r2SCAN run on anatase TiO2 (space group I41/amd), +0.8% uniaxial strain along [001] (remark: doubtful: two programs disagree under PBEsol) finished: lattice contribution to the thermal conductivity normal to the c axis at 300 K = 11.62 W/m-K, average lattice thermal conductivity of the isotopically pure crystal at 300 K = 10.12 W/m-K [experimental value: TiO2 (I41/amd): thermal conductivity = 13.9 W/(m K) (film, 345 nm, in the basal plane, 295 K, beam-offset time-domain thermoreflectance)]